* MnFe2PdNi2, (110) film, about 7 Å thick (on the ordered crystal's own axes), with Pt for the outermost Mn: HSE06 theoretical electronic band gap 0.00 eV
* dialuminum triselenide (space group Cmc2₁, no. 36): r2SCAN+rVV10 theoretical electronic band gap 2.33 eV [experimental value: Al2Se3 (α): band gap = 3.1 eV]
* Pt₅PdZn₄ (space group P4/mmm, no. 123): HISS theoretical electronic band gap 0.00 eV
* TiZnGa (space group P-6m2, no. 187): r²SCAN theoretical electronic band gap 0.00 eV
* CaCuPtGe₂ (space group I-4m2, no. 119): HSE12+SOC theoretical electronic band gap 0.00 eV
* Rb3NiO2, (100) film, about 9 Å thick, with Cs for the outermost Rb: HISS theoretical electronic band gap 1.60 eV
* NbRh₈(001) (space group I4/mmm, no. 139), 5.7 Å film: HSE06 theoretical electronic band gap 0.00 eV
* MnBiO₄ (space group Cmmm, no. 65): PBEsol+DMFT theoretical electronic band gap 0.00 eV
* Zr2Ir (space group I4/mcm), (101) surface, 6.4 Å film: r²SCAN theoretical electronic band gap 0.00 eV [experimental value: bulk Zr2Ir (I4/mcm): band gap = 0 eV (a metal, no gap)]
* cadmium tin diarsenide (space group Fdd2, no. 43): r²SCAN theoretical electronic band gap 0.00 eV [experimental value: CdSnAs2 (I-42d): band gap = 0.26 eV]
* MgRu₂Sn₂(100) (space group P4/mbm, no. 127), 11.2 Å film: PBEsol theoretical electronic band gap 0.00 eV
* Pd₄Ag₅(001) (space group I4/mmm, no. 139), 7.9 Å film: r²SCAN theoretical electronic band gap 0.00 eV
* VPd₂, slab model of the (100) surface, about 12 Å thick, with Ni for the outermost Pd: PBEsol theoretical electronic band gap 0.00 eV
* AsP3 (space group Cm), sheet, 2 layers: HSE06+D3(BJ) theoretical electronic band gap 1.73 eV
* RhCu₅(110) (space group P4/mmm, no. 123), 7.3 Å film: HSE06 theoretical electronic band gap 0.00 eV
* spinel magnesium scandium selenide (space group Fd-3m, no. 227): rev-vdW-DF2 theoretical electronic band gap 1.01 eV [experimental value: band gap = 2.3 eV (powder, optical absorption)]
* Mg₃NiIn₃Ge₂(10-10) (space group P-62m, no. 189), 12.5 Å film: HSE06 theoretical electronic band gap 0.00 eV
* Sc₃SbSe₂ (space group C2/c, no. 15): HSE06 theoretical electronic band gap 0.00 eV
* TaMoAs₂(10-10) (space group P-3m1, no. 164), 8.6 Å film: HSE06 theoretical electronic band gap 0.00 eV
* Ba₂Ir₃O₈(110) (space group C2/m, no. 12), 5.6 Å film: HSE06 theoretical electronic band gap 0.00 eV
* Au₈Ga₂Sb (space group C2/m, no. 12): BEEF-vdW theoretical electronic band gap 0.00 eV
* InAlPAs(010) (space group Cm, no. 8), 10.2 Å film: sX-LDA theoretical electronic band gap 1.33 eV
* AgHg₃SbO₆ (space group R-3c, no. 167): GW (G0W0 from r2SCAN) theoretical electronic band gap 2.15 eV
* TaRh₂(100) (space group Cmmm, no. 65), 3.9 Å film: r²SCAN theoretical electronic band gap 0.00 eV